| Formula | Space group | expt. | Functional | Remark | Result |
|---|---|---|---|---|---|
| Hf2TaN | R-3m | - | r2SCAN | - | enthalpy of formation -0.94 eV per atom |
| P42/mnm zinc fluoride (100) on P21 ditellurium pentoxide (100), fit 2 | - | - | r2SCAN+rVV10 with HSE06 band edges | - | Ev(film) - Ev(substrate) -1.25 eV; Ec(film) - Ec(substrate) 1.57 eV |
| Pnnm chromium tetraboride (101) on Fm-3m calcium sulfide (100) | - | - | r2SCAN+rVV10 | - | minimum distance across the interface d_min 2.80 Å; interface dipole barrier 1.84 eV |
| HfSi on BeTe(110) | - | - | r2SCAN | - | interfacial energy γ 1.29 J/m^2 |
| F-43m cadmium selenide (110) on Cmce LaOS (201) | - | - | r2SCAN+rVV10 with HSE06 band edges | - | Ev(film) - Ev(substrate) -0.607 eV; Ec(film) - Ec(substrate) -1.73 eV |
| Y0.6Si0.4O1.7 gate dielectric on 4H-SiC | - | - | dielectric-dependent PBE0 | a learned potential made the glass | computed dielectric film band gap (Eg) 6.91 eV |
| I4/mmm RbAgO(110) on F-43m GaP(110) | - | - | r2SCAN+rVV10 with HSE06 band edges | - | Ev(film) - Ev(substrate) -0.105 eV; Ec(film) - Ec(substrate) 0.564 eV |
| WC-type VN | - | VN (Fm-3m): volume = 8.77 Å³/atom (diffraction) | r2SCAN | - | cell volume per atom 8.5 Å3/atom |